Simulation summary

Al3Pt4La2Si [P-4m2, no. 115]; PBEsol; volume per atom: 18.8 Å^3/atom
Ga3MoZr4 [I4/mcm, no. 140], P = 16 GPa; HSE06; volume per atom: 16.9 Å^3/atom
RhLiSe2 [P-3m1, no. 164]; r2SCAN+rVV10; volume per atom: 17.8 Å^3/atom
CdKPS4 [I-4, no. 82]; PBEsol; volume per atom: 29.1 Å^3/atom
wurtzite aluminium arsenide, +2% strain applied along the [0001] axis; rSCAN; volume per atom: 23.2 Å^3/atom [lab value: unstrained AlAs (F-43m): volume = 22.67 Å³/atom (diffraction)]
B2 RuTi, -1% strain applied along the [111] axis; WC; volume per atom: 14.2 Å^3/atom [lab value: unstrained RuTi (Pm-3m): volume = 14.42 Å³/atom (diffraction)]
rocksalt burnt lime [Fm-3m, no. 225], (110) biaxial strain, ε = -1.2%; r2SCAN; volume per atom: 13.5 Å^3/atom [lab value: unstrained CaO (Fm-3m): volume = 13.97 Å³/atom (293 K, diffraction)]
AgPd6Pt [P4/mmm, no. 123]; EAM (force field); volume per atom: 14.9 Å^3/atom
Ca4N2HBr [R-3m, no. 166]; rMS-RPBEl; volume per atom: 19.2 Å^3/atom
ScB4N5 [Imm2, no. 44]; r2SCAN; volume per atom: 7.2 Å^3/atom
WMo3Zr2O16 [P1, no. 1], (001) biaxial strain, ε = -0.5%; PBEsol; volume per atom: 12.8 Å^3/atom
Pb7Se6Te [C2/m, no. 12]; PBEsol; volume per atom: 29.1 Å^3/atom
LaGe3 [P63/mmc, no. 194]; r2SCAN; volume per atom: 22.0 Å^3/atom
ordered Hf0.75Ti0.25P [P3m1, no. 156]; PBEsol; volume per atom: 16.9 Å^3/atom
Si13C [Imm2]; GAM; volume per atom: 18.3 Å^3/atom
Al3Ti2Hf2 [P6/mmm, no. 191], +1.5% strain applied along the [1-100] axis; SCAN+rVV10; volume per atom: 17.4 Å^3/atom